DFT results

Within GGA-PBEsol, Cd₄Pd₂GaAl in #187 (remark: without LO-TO splitting) is found to have a highest-frequency Γ mode without LO–TO splitting of 288 cm-1.

Within DFT-LDA, KSnH in #40 (remark: without LO-TO splitting) is found to have a highest-frequency Γ mode without LO–TO splitting of 1474 cm-1.

Within HSE, Rh₅Al₃ in #65 (remark: without LO-TO splitting) is found to have a highest-frequency Γ mode without LO–TO splitting of 375 cm-1.

Within SevenNet-0 (machine-learned potential), MoCu₃ in #59 (remark: without LO-TO splitting) is found to have a highest-frequency Γ mode without LO–TO splitting of 244 cm-1.

CdTl₄Sb₄Se in #160 was studied in GGA-PBEsol (remark: without LO-TO splitting), where its highest-frequency Γ mode without LO–TO splitting equals 156 cm-1.

In₂AlP₂As in #8 (at a pressure of 1 GPa) was studied in HSE (remark: without LO-TO splitting), where its highest-frequency Γ mode without LO–TO splitting equals 417 cm-1.

Within PET-OMat-S+D3(BJ) (machine-learned potential), GeBiTe2Se in C2 (-1% biaxial strain in the (001) plane) (remark: without LO-TO splitting) is found to have a highest-frequency Γ mode without LO–TO splitting of 285 cm-1.

CdPbGeO₄ in #26 (+1.6% (100) biaxial strain) was studied in r²SCAN (remark: without LO-TO splitting), where its highest-frequency Γ mode without LO–TO splitting equals 529 cm-1.

CaMg2NSb in P4/mmm was studied in PET-OMAD-S (machine-learned potential) (remark: without LO-TO splitting), where its highest-frequency Γ mode without LO–TO splitting equals 422 cm-1.

Within PET-OMAD-S (machine-learned potential), Cd₄MgTe₅ in #119 (remark: without LO-TO splitting) is found to have a highest-frequency Γ mode without LO–TO splitting of 263 cm-1.

RbBTiO₄ in #216 was studied in r²SCAN (remark: without LO-TO splitting), where its highest-frequency Γ mode without LO–TO splitting equals 1056 cm-1.

Within PET-OMat-S (machine-learned potential), KAu2SbSe4 in I-42m (remark: without LO-TO splitting) is found to have a highest-frequency Γ mode without LO–TO splitting of 183 cm-1.

Within MACE-MPA-0 (machine-learned potential), Au2SnSb in R-3m (remark: without LO-TO splitting) is found to have a highest-frequency Γ mode without LO–TO splitting of 94 cm-1.

CdSnS₂ in #123 (lattice parameters set to CdPbS₂ values) was studied in optB88-vdW (remark: without LO-TO splitting), where its highest-frequency Γ mode without LO–TO splitting equals 154 cm-1.

Within PET-OMat-S (machine-learned potential), ScHfZnSn in #99 (remark: without LO-TO splitting) is found to have a highest-frequency Γ mode without LO–TO splitting of 187 cm-1.

Y2AgGa in P4/mmm was studied in MACE-MPA-0 (machine-learned potential) (remark: without LO-TO splitting), where its highest-frequency Γ mode without LO–TO splitting equals 142 cm-1.

Within SG4, Li₂SnSe₃ in #44 (remark: without LO-TO splitting) is found to have a highest-frequency Γ mode without LO–TO splitting of 362 cm-1.

Within GGA-PBEsol, Ta₃VCr₈ in #115 (remark: without LO-TO splitting) is found to have a highest-frequency Γ mode without LO–TO splitting of 433 cm-1.

Within r²SCAN, InGa4P3Sb2 in R3m (+3% biaxial strain in the (0001) plane) (remark: without LO-TO splitting) is found to have a highest-frequency Γ mode without LO–TO splitting of 352 cm-1.

Within r²SCAN, InAl2PAs2 in Imm2 (at 0.5 GPa) (remark: without LO-TO splitting) is found to have a highest-frequency Γ mode without LO–TO splitting of 434 cm-1.

L12 Pd₃Cu was studied in MACE-MPA-0 (machine-learned potential) (remark: without LO-TO splitting), where its highest-frequency Γ mode without LO–TO splitting equals 210 cm-1.

MgO in #136 (uniaxial strain ε = -1.5% along [110]) was studied in GGA-PBEsol (remark: without LO-TO splitting), where its highest-frequency Γ mode without LO–TO splitting equals 607 cm-1. When unstrained MgO (rocksalt, Fm-3m) is measured, the highest zone-centre phonon is 396 cm⁻¹ (single crystal, 300 K, infrared spectroscopic ellipsometry).

Cd₄Zn₃S₅Te₂ in #160 (at a pressure of 1.5 GPa) was studied in r²SCAN (remark: without LO-TO splitting), where its highest-frequency Γ mode without LO–TO splitting equals 334 cm-1.

Within GGA-PBEsol, pyrite-type GeN₂ in #205 (at a pressure of 20 GPa) (remark: without LO-TO splitting) is found to have a highest-frequency Γ mode without LO–TO splitting of 1063 cm-1.